DFT results

rVV10 predicts that cubic thorium oxide [Fm-3m, #225] has an effective isotropic shear modulus μ of 86.6 GPa, a polycrystalline Young's modulus E of 225 GPa, an isotropic Poisson's ratio of 0.298, an elastic stiffness constant C11 of 343 GPa, an elastic stiffness constant C12 of 107 GPa and an elastic stiffness constant C13 of 107 GPa. Measurements on it find a shear modulus of 100 GPa (fluorite), a Young's modulus of 235 GPa (ceramic), a Poisson's ratio of 0.284 (single crystal), a C11 of 367 GPa (fluorite, single crystal, 300 K, ultrasonic pulse-echo) and a C12 of 106 GPa (fluorite, single crystal).

MS2 gives cubic zirconium tungstate [P2₁3, #198] an effective isotropic shear modulus μ of 31.9 GPa, a polycrystalline Young's modulus E of 86.3 GPa, an isotropic Poisson's ratio of 0.354, an elastic stiffness constant C11 of 152 GPa, an elastic stiffness constant C12 of 71.3 GPa and an elastic stiffness constant C13 of 71.3 GPa. When it is measured, the C11 is 128.4 GPa (alpha, cubic, 300 K, resonant ultrasound) and the C12 is 75.5 GPa (0 K, resonant ultrasound).

RPBE predicts that chromium aluminum carbide MAX phase has an effective isotropic shear modulus μ of 125 GPa, a polycrystalline Young's modulus E of 299 GPa, an isotropic Poisson's ratio of 0.196, an elastic stiffness constant C11 of 327 GPa, an elastic stiffness constant C12 of 64.1 GPa and an elastic stiffness constant C13 of 88.0 GPa. As measured, it has a shear modulus of 121 GPa (ceramic), a Young's modulus of 288 GPa and a Poisson's ratio of 0.2.

LDA gives orthorhombic chromium(III) oxychloride [Pmmn, #59] an effective isotropic shear modulus μ of 31.0 GPa, a polycrystalline Young's modulus E of 76.6 GPa, an isotropic Poisson's ratio of 0.236, an elastic stiffness constant C11 of 142 GPa, an elastic stiffness constant C12 of 27.6 GPa and an elastic stiffness constant C13 of 17.5 GPa.

HSE06 predicts that wolframite indium tantalate [P2/c, #13] has an effective isotropic shear modulus μ of 77.5 GPa, a polycrystalline Young's modulus E of 205 GPa, an isotropic Poisson's ratio of 0.322, an elastic stiffness constant C11 of 277 GPa, an elastic stiffness constant C12 of 157 GPa and an elastic stiffness constant C13 of 158 GPa.

r2SCAN gives PbFCl-type strontium fluoride chloride an effective isotropic shear modulus μ of 27.5 GPa, a polycrystalline Young's modulus E of 70.7 GPa, an isotropic Poisson's ratio of 0.284, an elastic stiffness constant C11 of 94.9 GPa, an elastic stiffness constant C12 of 28.5 GPa and an elastic stiffness constant C13 of 42.1 GPa. In experiments on SrClF (P4/nmm), the C11 is 93.8 GPa (ultrasonic and Brillouin scattering) and the C12 is 29.6 GPa (ultrasonic and Brillouin scattering).

optB88-vdW predicts that orthorhombic barium manganese fluoride [Cmc2₁, #36] has an effective isotropic shear modulus μ of 21.3 GPa, a polycrystalline Young's modulus E of 56.6 GPa, an isotropic Poisson's ratio of 0.329, an elastic stiffness constant C11 of 135 GPa, an elastic stiffness constant C12 of 42.4 GPa and an elastic stiffness constant C13 of 58.8 GPa.

LAK gives rock salt strontia [Fm-3m, #225] an effective isotropic shear modulus μ of 61.0 GPa, a polycrystalline Young's modulus E of 150 GPa, an isotropic Poisson's ratio of 0.233, an elastic stiffness constant C11 of 184 GPa, an elastic stiffness constant C12 of 49.0 GPa and an elastic stiffness constant C13 of 49.0 GPa. Measurements on SrO (Fm-3m) find a shear modulus of 58.72 GPa (rock salt, single crystal, 300 K, Hill average from single-crystal constants, ultrasonic pulse), a Young's modulus of 143 GPa (cubic, polycrystal, 293 K, isotropic average from single-crystal data), a Poisson's ratio of 0.21, a C11 of 173 GPa (NaCl type, single crystal, 298 K) and a C12 of 43.5 GPa (cubic, single crystal, 300 K).

BEEF-vdW gives orthorhombic BaV₂O₆·H₂O [P2₁2₁2₁, #19] an effective isotropic shear modulus μ of 14.9 GPa, a polycrystalline Young's modulus E of 37.5 GPa, an isotropic Poisson's ratio of 0.256, an elastic stiffness constant C11 of 51.3 GPa, an elastic stiffness constant C12 of 21.5 GPa and an elastic stiffness constant C13 of 16.7 GPa.

revPBE gives antiferroelectric potassium cyanide an effective isotropic shear modulus μ of 4.33 GPa, a polycrystalline Young's modulus E of 11.6 GPa and an isotropic Poisson's ratio of 0.338.

LDA predicts that β-GaS [P63/mmc] has an effective isotropic shear modulus μ of 22.6 GPa, a polycrystalline Young's modulus E of 56.1 GPa, an isotropic Poisson's ratio of 0.243, an elastic stiffness constant C11 of 123 GPa, an elastic stiffness constant C12 of 32.5 GPa and an elastic stiffness constant C13 of 10.6 GPa. Experiment gives GaS (P63/mmc) a C11 of 155 GPa (β, neutron scattering), a C12 of 35.7 GPa (single crystal) and a C13 of 14.3 GPa (single crystal).

revPBE gives AlB2-type tantalum diboride an effective isotropic shear modulus μ of 190 GPa, a polycrystalline Young's modulus E of 469 GPa, an isotropic Poisson's ratio of 0.236, an elastic stiffness constant C11 of 580 GPa, an elastic stiffness constant C12 of 140 GPa and an elastic stiffness constant C13 of 202 GPa. In the lab, it shows a shear modulus of 228 GPa (powder) and a Young's modulus of 551 GPa (powder).